| Formula | Symmetry | System | experiment | Theory | Remark | Result |
|---|---|---|---|---|---|---|
| Mg2Zn3S2Se3 | R3m | - | - | DFT (r2SCAN) | - | calculated band gap E_g 2.2 eV |
| Sr4TeSI2 | P2/m | - | - | DFT (LDA) | - | calculated band gap E_g 0.0 eV |
| Ag3Ga | Pm-3m | +1.6% biaxial strain in the (111) plane | - | DFT (PBEsol) | - | lowest q = 0 optical phonon frequency ν_opt (minus sign if imaginary) 82.52 cm-1 |
| Zr2CaTeO8 | #65 | (001) biaxial strain, ε = +1.5% | - | SevenNet-l3i5+D3(BJ) (machine-learned potential) | - | strain energy 5.189 meV per atom; average in-plane normal stress (+ tensile, − compressive) 4.182 GPa |
| CuIrRuNb | #47 | - | - | DFT (PBEsol) | - | ν (Hill average) 0.311; longitudinal wave velocity of the polycrystalline aggregate 5.647 km s⁻¹; transverse elastic wave velocity in the polycrystal 2.955 km s⁻¹; Debye temperature from elastic constants 408.8 K |
| ordered Mg0.75Hg0.25Te | #215 | at 2 GPa | - | PBEsol+D3 | - | lowest q = 0 optical phonon frequency ν_opt (minus sign if imaginary) 17.49 cm-1 |
| SrMg2P2O8 | P-3 | - | - | DFT (PBEsol) | - | directionally averaged long-wavelength refractive index 1.571; double refraction (n_e − n_o) 0.003 |
| Zn4ScBa | #47 | - | - | PET-OMat-S (machine-learned potential) | - | G_VRH 22.84 GPa; E_Hill 58.11 GPa; ν (Hill average) 0.272; longitudinal wave velocity of the polycrystalline aggregate 3.643 km s⁻¹; transverse elastic wave velocity in the polycrystal 2.038 km s⁻¹; Debye temperature from elastic constants 239.8 K |
| InGaAl4N3P3 | Cm | - | - | r2SCAN+D4 | - | calculated E_g^dir 0.778 eV |
| MgAs2 | #98 | strained +5.4% in shear between [110] and [001] | - | PET-OMat-S+D3(BJ) (machine-learned potential) | - | strain energy 4.457 meV per atom; shear stress 1.089 GPa |
| MoKCs2Br3F3 | #42 | - | - | HSEsol | doubtful | m_e* 1.00 m_e |
| B2 MnPd | Pm-3m | +2% biaxial strain in the (110) plane | - | HISS | not the ground state | net magnetization 2.5 μB per atom |
| Ir3CoLa4Ge4 | #121 | - | - | DFT (r2SCAN) | - | formation energy from the elements -0.8 eV/atom |
| AuPtCoMn | #47 | - | - | OFR2 | not the ground state; doubtful: the run may have ended in a false, metastable or unconverged electronic or spin state | spin polarization near the Fermi level -54.83 % |
| Zr4Ta4AgAu3 | I4mm | - | - | DFT (PBEsol) | - | lowest q = 0 optical phonon frequency ν_opt (minus sign if imaginary) 58.58 cm-1 |
| SrZnO2 | Pnma | at 12 GPa | SrZnO2 (Pnma): band gap 3.95 eV (nanostructure, optical absorption edge) | hybrid DFT (HSE06) | - | calculated E_g^dir 3.912 eV |
| Hf2CN | #58 | - | - | LDA (VWN) | - | density of states within about 0.2 eV of the Fermi energy 0.324 states/eV per atom |
| Ga2NiRhBa | #119 | - | - | hybrid DFT (HSE06) | - | lowest q = 0 optical phonon frequency ν_opt (minus sign if imaginary) 99.13 cm-1 |
| Al3PAs2 | #156 | (0001) biaxial strain, ε = +0.8% | - | DFT (PBEsol) | - | strain energy 1.430 meV per atom; average in-plane normal stress (+ tensile, − compressive) 1.308 GPa |
| NaInSe2 | P-3m1 | -1% biaxial strain in the (0001) plane | unstrained NaInSe2 (R-3m): volume 23.79 Å³/atom (diffraction) | DFT (PBEsol) | - | average volume per atom 24 Å³ per atom |
| indium monotelluride (InTe) | #225 | - | volume 29.22 Å³/atom (diffraction) | LAK | - | average volume per atom 33 Å³ per atom |
| WV | #227 | at the lattice parameters of TaW | - | optPBE-vdW | - | density of states within about 0.2 eV of the Fermi energy 1.200 states/eV per atom; Fermi-surface average of v_F 4.071 10⁵ m/s |
| Ni2PtCo | #22 | - | - | EAM (force field) | - | average volume per atom 12 Å³ per atom |
| AlCo4Nb | #216 | under uniaxial strain of -0.75% in the [001] direction | - | hybrid DFT (HSE06) | - | density of states within about 0.2 eV of the Fermi energy 0.551 states/eV per atom; strain energy 0.437 meV per atom; longitudinal stress in uniaxial tension (+) or compression (−) -1.651 GPa |